## AuCuO [#67]
DFT-LDA results
formation energy per atom: -0.29 eV per atom

## Al3GaN4 [Pm-3m], +0.75% biaxial strain in the (001) plane
HSE06@PBE results
theoretical VBM–CBM gap: 3.04 eV
experiment: Al0.75Ga0.25N (alloy, wurtzite, P63mc): band gap = 5.25 eV (film, 300 K, deep-UV photoluminescence)

## CuNi3 [I4/mmm], at 6 GPa
PW91 results
net spin moment: 0.37 μB per atom

## Mn$_2$AuAl [#123]
DFT (PBEsol) results
net spin moment: 0.00 μB per atom

## Li$_8$WO$_6$ [#148], under biaxial strain of +1.5% in the (0001) plane
MACE-MPA-0 (machine-learned potential) results
strain-induced change in total energy: 2.584 meV per atom
mean in-plane stress (negative in compression): 2.982 GPa

## AlB$_5$N$_5$P [#8]
PBE+D3(BJ) results
unit-cell edge length a: 13.15 Å
b-axis length: 2.506 Å
crystallographic density D$_x$: 2.114 g/cc
mean NN distance: 1.520 Å
β (conventional cell): 123.3 °

## GaCu$_2$InO$_4$ [#12]
MACE-MPA-0 (machine-learned potential) results
formation energy per atom: -1.35 eV per atom

## CuAu-ordered InGaSb$_2$ [#115]
DFT-LDA results
mean atomic volume: 30.7 Å³/atom